Calculated properties

When Ba2MgAu [R3m, No. 160] is calculated with PBEsol, the atomic volume is 40.3 A^3/atom.
We ran HSE06 on the (110) surface of Ce2Si7 [Cmmm] (17.1 Å film) and found that its density of states within about 0.2 eV of the Fermi energy is 0.505 states/eV per atom.
We ran r2SCAN-L on a Bi_Ge center in Pd2Ge [I4/mmm, No. 139] (sublattice concentration 1/8) and found that its density of states within about 0.4 eV of the Fermi energy is 0.391 states/eV per atom.
We ran r2SCAN on InGa2Sn (101) [P4/nmm, No. 129] (8.2 Å thick film) (remark: doubtful: it includes the strain energy of another functional's geometry) and found that its surface energy is 0.14 J m-2.
When PtSSe [R-3m, No. 166] is calculated with HSE06+D3(BJ), the calculated largest E_g near the Fermi energy is 0.680 eV and the calculated occupied-unoccupied gap is 0.680 eV.
When Y5Zn (110) [P4/mmm, No. 123] (5.0 Å thick film) is calculated with r2SCAN (remark: doubtful: it includes the strain energy of another functional's geometry), the surface energy is 1.00 J m-2.
When W substituting for Sn in chalcopyrite CdSnP2 [I-42d] (1 in 8) is calculated with r2SCAN, the ΔE_sub is 1.52 eV.
When Li2S (11-20) [P6_3/mmc, No. 194] (7.8 Å thick film) is calculated with r2SCAN, the average distance from each atom to its closest neighbor is 2.296 Å, the film thickness (nucleus to nucleus) is 5.665 Å and the shortest interatomic distance is 2.210 Å.
When the (100) surface of LaAg3Al [I4mm] (6.4 Å film) is calculated with LDA (remark: doubtful), the density of states within about 0.2 eV of the Fermi energy is 0.724 states/eV per atom.
When Al3Ga3P5As [P1, No. 1] is calculated with rVV10 (remark: doubtful: it includes the strain energy of another functional's geometry), the ΔH_f is -0.51 eV per atom.
When ordered Cd0.25Zn0.75Se [P-4m2, No. 115] is calculated with vdW-DF2, the calculated largest E_g near the Fermi energy is 0.774 eV and the calculated occupied-unoccupied gap is 0.774 eV. Experiment gives Cd0.25Zn0.75Se (alloy, F-43m) a band gap of 2.46 eV (film, 15 K, photoluminescence).
When a film with its surfaces parallel to the (10-10) planes of Hf2ZnC (approximately 8 Å thick, indexed in the ordered unit cell, with Pb on the outermost Zn sites) is calculated with HSE06 (remark: doubtful), the density of states within about 0.2 eV of the Fermi energy is 0.313 states/eV per atom.
When a nanosheet of ordered Sn0.5Ge0.5S0.75Se1.25 is calculated with r2SCAN+rVV10 (remark: doubtful), the CBM depth below vacuum is 5.73 eV.
When an In_Al (q = 0) center in In2Al2NP3 [Pmm2, No. 25] (32-site supercell, all Δμ = 0 relative to the elemental phases) is calculated with r2SCAN, the formation enthalpy is 1.25 eV.
We ran HSE12 on NbNiB2 (001) [Pnma, No. 62] (12.2 Å thick film) and found that its density of states within about 0.2 eV of the Fermi energy is 0.322 states/eV per atom.
We ran PBEsol on FrZnBi (11-20) [P-6m2, No. 187] (7.0 Å thick film) and found that its CBM depth below vacuum is 2.92 eV.
We ran r2SCAN+D3(BJ) on a Ge_Sn (q = 0) center (site 3 of 3) in ordered Sn0.75Ge0.25O2 [Cm, No. 8] (36-site supercell, all Δμ = 0 relative to the elemental phases) and found that its formation enthalpy is 0.38 eV.
When an In_Au center (5-fold site) in YAu2Al4Si [P4/nmm, No. 129] (sublattice concentration 1/8) is calculated with PET-OMAD-S (machine-learned potential), the ΔE_sub is 2.40 eV.
When a Pd_Fe (q = 0) center (site 4 of 4) in Fe15Pd [Pm-3m, No. 221] (supercell of 32 atoms, under iron-rich conditions) is calculated with N12 (remark: doubtful: it includes the strain energy of another functional's geometry), the formation enthalpy is -0.75 eV.
We ran HISS on a W_Mo center in Ti2MoPd [P4/mmm, No. 123] (sublattice concentration 1/8) and found that its density of states within about 0.4 eV of the Fermi energy is 0.464 states/eV per atom.
When Hf2NbC3 (10-10) [P-3m1, No. 164] (11.1 Å thick film) is calculated with LDA (remark: doubtful: it includes the strain energy of another functional's geometry), the surface energy is 3.94 J m-2.
We ran r2SCAN+rVV10 on a N_O center in BaB2GeO6 [R-3, No. 148] (sublattice concentration 1/24) and found that its calculated occupied-unoccupied gap is 2.164 eV.
We ran PET-MAD-S 1.6 (machine-learned potential) on Sr3Pt4Ge2 [C2/m] and found that its atomic volume is 23.4 A^3/atom.
We ran PBEsol on SrAuBi (110) [F-43m, No. 216] (10.0 Å thick film) and found that its E_vac − E_VBM is 3.06 eV.